{"formula": "akimotoite (magnesium metasilicate)", "sg": "No. 148", "case": "(10-11)-oriented surface, slab thickness = 7.9 Å", "xc": "PBE0@PBE", "CBM depth below vacuum [eV]": 1.73}
{"formula": "AsHg3ISe4", "sg": "No. 186", "case": "2D slab, 2 monolayers", "xc": "LDA", "remark": "doubtful", "CBM depth below vacuum [eV]": 4.39}
{"formula": "GeSb2Se2Te2", "case": "neutral antisite Te on the Se sublattice (Te_Se) (3-fold site) in a sheet, 28-atom host supercell", "xc": "RPBE", "remark": "doubtful", "CBM depth below vacuum [eV]": 5.07}
{"formula": "HfSnO4 (hafnium tin oxide)", "sg": "No. 65", "case": "(010)-oriented surface, slab thickness = 10.2 Å", "xc": "PBEsol", "CBM depth below vacuum [eV]": 5.69}
{"formula": "tetragonal bismuth(III) oxychloride", "case": "2D slab, 2 monolayers", "xc": "r2SCAN+D4", "CBM depth below vacuum [eV]": 4.71}
{"formula": "AlN", "sg": "F-43m", "case": "(110) surface, 9.3 Å film", "expt.": "AlN (phase not stated): electron affinity 1.9 eV (clean surface, approximate)", "xc": "PBEsol", "CBM depth below vacuum [eV]": 3.03}
{"formula": "B1 rubidium chloride (001)", "case": "slab thickness = 9.8 Å", "expt.": "RbCl (Fm-3m): electron affinity 0.5 eV (film, photoelectric yield with synchrotron radiation)", "xc": "PBEsol", "CBM depth below vacuum [eV]": 1.25}
{"formula": "GaAl2As3 (gallium aluminum arsenide)", "sg": "No. 156", "case": "(11-20)-oriented surface, slab thickness = 4.0 Å", "xc": "r2SCAN", "CBM depth below vacuum [eV]": 3.61}
{"formula": "ordered Sc0.6In0.4N (110)", "sg": "No. 139", "case": "slab thickness = 9.1 Å", "xc": "PBEsol", "CBM depth below vacuum [eV]": 3.41}
{"formula": "cadmium monoxide", "case": "(001)-oriented slab, approx. thickness 7 Å, Mg instead of the outermost Cd", "xc": "PBE", "CBM depth below vacuum [eV]": 3.53}
{"formula": "HfZrSnS6", "case": "sheet", "xc": "PBE", "CBM depth below vacuum [eV]": 5.87}
{"formula": "As2O3", "sg": "Fdd2", "case": "sheet, 3 layers", "xc": "HSE06@PBE", "CBM depth below vacuum [eV]": 1.85}
{"formula": "6H-zinc monosulfide (10-10)", "case": "slab thickness = 4.3 Å", "expt.": "ZnS (zincblende, F-43m): electron affinity 3.9 eV", "xc": "HSE06@PBE", "CBM depth below vacuum [eV]": 3.73}
{"formula": "MgSnP2", "sg": "I-42d", "case": "(110) surface, 8.4 Å film", "xc": "PBEsol", "CBM depth below vacuum [eV]": 4.23}
{"formula": "TiO2(B)", "sg": "C2/m", "case": "(001) surface, 12.5 Å film", "expt.": "TiO2 (phase not stated): electron affinity 4.2 eV (approximate, solar cell photoanode)", "xc": "PBE", "CBM depth below vacuum [eV]": 4.56}
{"formula": "bismuth tellurium iodide", "sg": "No. 186", "case": "2D slab, 4 monolayers", "xc": "PBEsol+D3", "remark": "doubtful", "CBM depth below vacuum [eV]": 3.84}
{"formula": "ordered Ge0.5Si0.5O2 (100)", "sg": "No. 65", "case": "slab thickness = 6.1 Å", "xc": "HSE06@PBE", "CBM depth below vacuum [eV]": 4.66}
{"formula": "Ga2S3", "sg": "R-3c", "case": "(11-20) surface, 12.4 Å film", "xc": "PW91", "CBM depth below vacuum [eV]": 5.33}
{"formula": "monoclinic HfO2", "sg": "P21/c", "case": "(001) surface, 13.2 Å film", "expt.": "HfO2 (phase not stated): electron affinity 2.5 eV", "xc": "HSE06+D3(BJ)", "CBM depth below vacuum [eV]": 2.79}
{"formula": "MoSe3TeW", "sg": "No. 12", "case": "2D slab, 2 monolayers", "xc": "vdW-DF2", "CBM depth below vacuum [eV]": 3.76}
{"formula": "MoSSe", "sg": "Cm", "case": "sheet, 3 layers", "xc": "vdW-DF", "remark": "doubtful", "CBM depth below vacuum [eV]": 4.41}
{"formula": "ordered Mg0.8Zn0.2O (001)", "sg": "No. 71", "case": "slab thickness = 14.8 Å", "xc": "LDA", "CBM depth below vacuum [eV]": 2.91}
{"formula": "rock salt calcium monotelluride (110)", "case": "slab thickness = 4.5 Å", "expt.": "CaTe (Fm-3m): electron affinity 3.53 eV (temperature dependence of conductivity and thermionic emission)", "xc": "LDA", "CBM depth below vacuum [eV]": 2.80}
{"formula": "AsGaILi (11-20)", "sg": "No. 160", "case": "slab thickness = 12.4 Å", "xc": "r2SCAN", "CBM depth below vacuum [eV]": 3.87}
{"formula": "tellurobismuthite (dibismuth tritelluride)", "case": "2D slab, 1-layer-thick film", "expt.": "Bi2Te3 (R-3m): electron affinity 5.2 eV", "xc": "HSE06@PBE", "CBM depth below vacuum [eV]": 4.20}
{"formula": "ordered Mg0.5Zn0.5O (010)", "sg": "No. 12", "case": "slab thickness = 6.0 Å", "xc": "HSEsol", "CBM depth below vacuum [eV]": 3.23}
{"formula": "gallium mononitride", "case": "(10-10)-oriented slab, roughly 14 angstroms thick", "xc": "PBE", "CBM depth below vacuum [eV]": 3.98}
{"formula": "BaCd2P2 (barium cadmium phosphide)", "sg": "No. 164", "case": "(10-11)-oriented surface, slab thickness = 10.3 Å", "xc": "LAK", "CBM depth below vacuum [eV]": 2.20}
{"formula": "chromium silicon tritelluride", "sg": "No. 148", "case": "2D slab, 1-layer-thick film", "xc": "vdW-DF-cx", "CBM depth below vacuum [eV]": 4.48}
{"formula": "TiSiN2O", "sg": "Cc", "case": "(010) surface, 5.8 Å film", "xc": "LDA", "CBM depth below vacuum [eV]": 3.62}
{"formula": "Cd2HgSeTe2 (11-20)", "sg": "No. 156", "case": "slab thickness = 4.5 Å", "xc": "HSE06", "CBM depth below vacuum [eV]": 3.34}
{"formula": "copper thiogallate (11-20)", "sg": "No. 156", "case": "slab thickness = 3.7 Å", "xc": "PBEsol", "CBM depth below vacuum [eV]": 3.51}